compound, space group, functional, remark, result, experiment
tetragonal Rb2Cd2SbBi, P4mm, r²SCAN, -, a 4.959 Å; lattice parameter c 8.647 Å; mass per unit volume 5.673 g/cm3; mean nearest-neighbor separation 3.245 Å; mean bond length at the Rb site for 9-fold coordination 3.801 Å, -
rhombohedral VCo2Si3, R3m, r²SCAN, -, a 3.743 Å; lattice parameter c 19.07 Å; mass per unit volume 5.449 g/cm3; mean nearest-neighbor separation 2.307 Å; mean bond length at the Co site for 8-fold coordination 2.323 Å, -
LuNiAl2, Cmcm, r²SCAN, -, a 4.009 Å; b-axis length 9.873 Å; lattice parameter c 6.778 Å; mass per unit volume 7.121 g/cm3; mean nearest-neighbor separation 2.511 Å; mean bond length at the Ni site for 9-fold coordination 2.609 Å, -
orthorhombic Zr2ZnN, Cmcm, r²SCAN, -, a 3.285 Å; b-axis length 17.11 Å; lattice parameter c 4.441 Å; mass per unit volume 6.965 g/cm3; mean nearest-neighbor separation 2.331 Å; mean bond length at the Zr site for 2-fold coordination 2.251 Å, -
M'-YTaO4, P2/c, HSE, -, a 5.110 Å; b-axis length 5.476 Å; lattice parameter c 5.291 Å; mass per unit volume 7.536 g/cm3; mean nearest-neighbor separation 1.973 Å; interaxial angle β in the conventional cell 96.51 °, "a = 5.109, c = 5.296 Å (powder, synchrotron X-ray diffraction, on the paper's own axes); YTaO4 (M' monoclinic, P2/c): density = 7.55 g/cm³ (lightly doped phosphor)"
L12 FePt3, -, GGA-PBEsol, not the ground state, a 3.856 Å; mass per unit volume 18.56 g/cm3; mean nearest-neighbor separation 2.727 Å; mean bond length at the Fe site for 12-fold coordination 2.727 Å, "a = 3.866 Å (isoferroplatinum), density = 18.41 g/cm³ (isoferroplatinum, calculated from X-ray cell)"
orthorhombic Ti2ZnN, Cmcm, r²SCAN, -, a 2.998 Å; b-axis length 16.25 Å; lattice parameter c 4.150 Å; mass per unit volume 5.755 g/cm3; mean nearest-neighbor separation 2.169 Å; mean bond length at the N site for 6-fold coordination 2.080 Å, -
PdPbS, Pca21, r²SCAN, -, a 6.339 Å; b-axis length 6.195 Å; lattice parameter c 6.359 Å; mass per unit volume 9.195 g/cm3; mean nearest-neighbor separation 2.534 Å; mean bond length at the S site for 4-fold coordination 2.531 Å, -
TaCoNiSi3, R3m, r²SCAN, -, a 3.858 Å; lattice parameter c 19.39 Å; mass per unit volume 7.631 g/cm3; mean nearest-neighbor separation 2.340 Å; mean bond length at the Ta site for 10-fold coordination 2.627 Å, -
tetragonal magnesium germanium diarsenide, I-42d, HSE, -, a 5.955 Å; lattice parameter c 11.11 Å; mass per unit volume 4.162 g/cm3; mean nearest-neighbor separation 2.480 Å; mean bond length at the As site for 4-fold coordination 2.525 Å, -
CoPdPt6Ge4, Pm, GGA-PBEsol, -, a 5.839 Å; b-axis length 3.953 Å; lattice parameter c 7.657 Å; mass per unit volume 15.28 g/cm3; mean nearest-neighbor separation 2.461 Å; interaxial angle β in the conventional cell 90.71 °, -
rhombohedral CsBiS2, R3m, HSE, -, a 4.167 Å; lattice parameter c 24.40 Å; mass per unit volume 5.512 g/cm3; mean nearest-neighbor separation 3.006 Å; mean bond length at the Bi site for 6-fold coordination 2.856 Å, -